Simulation summary

| crystal | symmetry | system | theory | remark | result | experiment |
|---|---|---|---|---|---|---|
| Al2RuNbTi (110) | I4mm | 6.5 Å thick layer | PBEsol | - | surface energy 1.94 J m⁻² | - |
| W3TaC4 | Pmm2 | O-for-C substitution (O_C) (next to 2 Ta and 4 W), substitution level 1/16 | r2SCAN+rVV10 | - | DOS within ~0.4 eV of EF 0.220 states/eV per atom | - |
| Pb2SSe (11-20) | R-3m | 8.5 Å thick layer | HSE06@PBE | - | computed electronic band gap 1.73 eV | bulk PbS0.5Se0.5 (alloy, Fm-3m): band gap = 0.33 eV (300 K) |
| KMgAs | P63mc | (11-20) surface, 4.5 Å film | revPBE+D3 | doubtful: it includes the strain energy of another functional's geometry | surface energy 0.60 J m⁻² | - |
| In3NPSb | P3m1 | neutral vacant N site (Vac_N), 24-atom cell, μi = μi(pure element) | PET-OMat-S (machine-learned potential) | - | formation energy -1.03 eV | - |
| Al2Cd | I4/mmm | (100) surface, 7.6 Å film | PBEsol | - | DOS within ~0.2 eV of EF 0.383 states/eV per atom | - |
| NbRuSr2O6 | I4/m | neutral vacant O site (Vac_O) (4-fold site), 30-atom cell, μi = μi(pure element) | r²SCAN | doubtful: it includes the strain energy of another functional's geometry | formation energy 4.90 eV | - |
| Fe2Co2Ni | C2/m | - | PBE | - | minimum interatomic distance 2.458 Å | - |
| 2H-WSSe | P63mc | N-for-S substitution (N_S), substitution level 1/8 | r2SCAN+D3(BJ) | - | lattice parameter along the a axis 3.221 Å; c lattice constant 12.65 Å; ⟨dNN⟩ (dopant site, 3-fold coordination) 2.006 Å; atomic volume change ΔΩ/Ω0 -1.164 % | - |
| Al3AuLa (100) | I4mm | 8.7 Å thick layer | PBEsol | - | computed electronic band gap 0.00 eV | bulk Al3AuLa (I4mm): band gap = 0 eV (a metal, no gap) |
| SnZrSe4 | P-3m1 | neutral Sn-on-Zr antisite defect (Sn_Zr), 24-atom cell, μi = μi(pure element) | PET-MAD-S 1.6+D3(BJ) (machine-learned potential) | - | formation energy 3.71 eV | - |
| ZrTiO4 | Pnc2 | neutral Zr vacancy, 24-atom cell | PBE | - | net μ_spin per cell 4 μB; highest spin moment of any atom 0.576 μB | - |
| ZrHf5N6O3 | Cm | - | PBEsol | - | effective mass of electrons 1.41 m₀ | - |
| cesium (110) | Fm-3m | 10.7 Å thick layer | PBEsol | - | mean distance to the closest neighbouring atom 5.277 Å; vertical distance between the film's topmost and bottommost nuclei 7.916 Å; minimum interatomic distance 5.277 Å | - |
| SnGe | P3m1 | - | PBEsol | - | DOS within ~0.2 eV of EF 0.149 states/eV per atom | - |
| Al2GaIn2As5 (11-20) | R3m | 4.1 Å thick layer | PBEsol | - | electron affinity (EA) 3.72 eV | - |
| Al2Ga2InSb5 (11-20) | R3m | 4.5 Å thick layer | PBE | - | electron affinity (EA) 3.79 eV | - |
| Ge3Si5 | Pm | - | PBEsol | - | computed largest energy gap near the Fermi level 0.450 eV; computed E_LUMO − E_HOMO 0.450 eV | - |
| Mg3Zn2O5 | Immm | (001) surface, 22.7 Å film | PBE | - | computed direct gap Eg,dir 1.342 eV | - |
| HZO (010) | Pmmn | 3.6 Å thick layer | RPBE | - | electron affinity (EA) 2.32 eV | - |
| Te2Se (100) | C2 | 14.4 Å thick layer | PBEsol | - | surface energy 0.22 J m⁻² | - |
| high-temperature clinoenstatite (magnesium metasilicate) | C2/c | (001) surface, 7.4 Å thick layer | r²SCAN | - | electron affinity (EA) 2.35 eV | - |
| AgSe (110) | F-43m | 10.5 Å thick layer | PBE | - | mean distance to the closest neighbouring atom 2.542 Å; vertical distance between the film's topmost and bottommost nuclei 8.848 Å; minimum interatomic distance 2.521 Å | - |
| ScTaH2 | Pmmm | Bi substituting for Sc, under -0.75% of biaxial strain in the (001) plane ({001} on the underlying tetragonal axes), 25% Bi | PBE | - | DOS within ~0.4 eV of EF 0.458 states/eV per atom | - |